Calculated properties

| Crystal | Symmetry | System | Method | Remark | Result | observed |
|---|---|---|---|---|---|---|
| Bi₆O₈Se | R3̄ | at the lattice parameters of Bi₆O₈S | GW (G0W0@HSE06) | - | calculated bandgap energy 3.0 eV | - |
| MgCd₃S₃Se | Pmmm | (100) plane strained biaxially by +0.75% | PBEsol | - | mean atomic volume 20 Å³/atom | - |
| Pt-Cu-Al compound PtCu₃Al₆ | P3m1 | (0001) plane strained biaxially by -1.2% | r2SCAN | - | cell length a 4.107 Å; length of lattice vector c 10.06 Å; mass density 6.186 g/cm^3; average nearest-neighbor distance 2.464 Å; minimum first-shell coordination distance d_min of Al 2.423 Å; distance from Al to its farthest first-shell neighbor 2.994 Å | - |
| wurtzite AlSb | P63mc | - | PBEsol | - | mean atomic volume 29 Å³/atom | AlSb (F-43m): volume = 28.86 Å³/atom (diffraction) |
| ytterbium oxysulfide | P3̄m1 | external pressure of 3 GPa | N12-SX | - | mean atomic volume 15 Å³/atom | - |
| Nb-Mn-Ni compound NbMn₈Ni₃ | P3m1 | - | SevenNet-l3i5 (machine-learned potential) | - | wavenumber of the lowest-lying optical phonon at the Brillouin zone centre (negative if imaginary) 69.60 1/cm | - |
| Co-Ni-Sn compound Co₃Ni₃Sn₂ | Pm | - | MACE-MPA-0 (machine-learned potential) | without LO-TO splitting | top zone-centre optical mode 222 1/cm | - |
| zirconium titanium platinum silicide ZrTi₂PtSi₄ | Pm | (001) plane strained biaxially by -0.8% | optPBE-vdW | - | density of states N(E) averaged over approximately E_F ± 0.2 eV 0.509 states/eV per atom | - |
| Sr2Ga2Se5 | Ima2 | - | r2SCAN | - | directionally averaged hole effective mass (harmonic mean) 0.589 mₑ | - |
| Cr₂AsTe₆ | P3̄1m | - | SCAN+rVV10 | - | density of states N(E) averaged over approximately E_F ± 0.2 eV 0.498 states/eV per atom; spin polarization ratio near the Fermi energy 1.27 %; largest on-site spin moment 2.978 μB | - |
| α-tantalum hemicarbide | P3̄m1 | [11̄00]–[0001] shear strain: +3.38% | PBEsol | doubtful: two programs disagree under PBEsol | reflectivity R(λ = 589 nm) 47.36 %; extinction coefficient at 589 nm 2.549; extinction coefficient at 193 nm 2.065 | - |
| AsOFCl2 | P21/c | - | r²SCAN+D3(BJ) | - | conduction-band effective mass 0.89 mₑ | - |
| GeCl3F3Si | C2/m | at 4 GPa | r²SCAN+rVV10+SOC | - | calculated minimum vertical band gap 5.286 eV | - |
| MnTe2 | Cmce | +1.6% biaxial strain in the (001) plane | rev-vdW-DF2 | - | mean atomic volume 26 Å³/atom | unstrained MnTe2 (Pa-3): volume = 27.89 Å³/atom (diffraction) |
| tetragonal bismuth titanate | - | external pressure of 5 GPa | HSE06 | - | extinction coefficient at 589 nm 0.000 | - |
| Ti-Fe-Pd compound Ti₃Fe₂Pd | P4/mmm | - | WC | - | density of states N(E) averaged over approximately E_F ± 0.2 eV 0.705 states/eV per atom | - |